## m-hafnium oxide, +1.5% biaxial strain in the (001) plane
vdW-DF-cx results
calculated band gap: 3.91 eV
observed: unstrained HfO2 (P21/c): band gap = 5.9 eV

## h-boron nitride (P63/mmc, no. 194)
PBEsol results
calculated band gap: 3.45 eV
observed: band gap = 6.0 eV (hexagonal (α-BN), approximate)

## tetragonal VZnBaO4 (I4mm, no. 107)
LDA results
calculated band gap: 0.00 eV

## TiSi2-type Al2Ru
r²SCAN0 results
calculated band gap: 1.35 eV
observed: band gap = 0.3 eV (polycrystal, 95% dense, Arrhenius fit of resistivity above 500 K)

## tetragonal hafnium titanate (I-4m2, no. 119)
RPBE results
calculated band gap: 2.41 eV
observed: HfTiO4 (orthorhombic, Pbcn): optical gap = 3.42 eV (film, annealed, indirect allowed transition, XPS Hf:Ti 0.38:0.62, optical absorption)

## Cs4Au6S5 (P31m), -1.5% uniaxial strain along [11-20], other dimensions held
HSE06@PBE results
calculated band gap: 3.11 eV

## monoclinic Bi2Zn3S2Cl8 (C2/m, no. 12)
r²SCAN+D3(BJ) results
calculated band gap: 3.04 eV

## NaYF4 (R-3m)
HSE06@PBE results
calculated band gap: 9.02 eV

## GeBi2Te4, 2D slab, +3% biaxial strain in its plane
HSE06 results
calculated band gap: 0.34 eV

## rhombohedral MgSrS2 (R-3m, no. 166), +2% uniaxial strain along [11-20]
HSE06@PBE results
calculated band gap: 3.70 eV

## Ga2AlN3 (P3m1)
HSE06@PBE results
calculated band gap: 3.44 eV
observed: Ga2AlN3 (alloy, P63mc): band gap = 4.09 eV (film, photoluminescence peak)

## orthorhombic PZT 50/50 (Amm2, no. 38)
PBE0 results
calculated band gap: 4.35 eV

## trigonal Mo2S3Se (P3m1, no. 156)
rev-vdW-DF2 results
calculated band gap: 0.66 eV
observed: Mo2S3Se (alloy, P63/mmc): optical gap = 1.79 eV (1 layer, photoluminescence)

## 2H-aluminum phosphide
HSE06@PBE results
calculated band gap: 2.69 eV
observed: AlP (F-43m): band gap = 2.45 eV (300 K, indirect absorption edge)

## tetragonal NaNbO3 (P4/mbm)
HSE06@PBE results
calculated band gap: 3.51 eV
observed: NaNbO3 (Pbcm): band gap = 3.4 eV (photoconductivity)

## monoclinic Mo4WAs4P (Cm, no. 8), +0.8% biaxial strain in the (001) plane
SCAN results
calculated band gap: 0.00 eV

## Ba2ZrTiO6 (Fm-3m), started as Fm-3m
WC results
calculated band gap: 2.29 eV
observed: Ba2ZrTiO6 (alloy, Pm-3m): band gap = 3.3 eV (diffuse reflectance)

## Mg2CrSeO8 (Amm2), on the lattice of Mg2CrWO8
HSE03 results
calculated band gap: 3.56 eV

## tetragonal Bi2FeMnCa (I-4m2, no. 119)
PBE results
calculated band gap: 0.00 eV

## trigonal TaWSe4 (P-3m1, no. 164), on the lattice of WTaS4
rVV10 results
calculated band gap: 0.00 eV

## monoclinic Zn2MnTe3 (Cm, no. 8), -0.8% uniaxial strain along [100]
PBE results
calculated band gap: 1.22 eV

## tetragonal Mn2Ag2AsSb (P4mm, no. 99), on the lattice of Cu2Mn2AsSb
PBEsol results
calculated band gap: 0.00 eV

## rhombohedral In2SeS (R3m, no. 160)
LDA results
calculated band gap: 0.39 eV

## monoclinic SnGe (Cm, no. 8)
PBE results
calculated band gap: 0.00 eV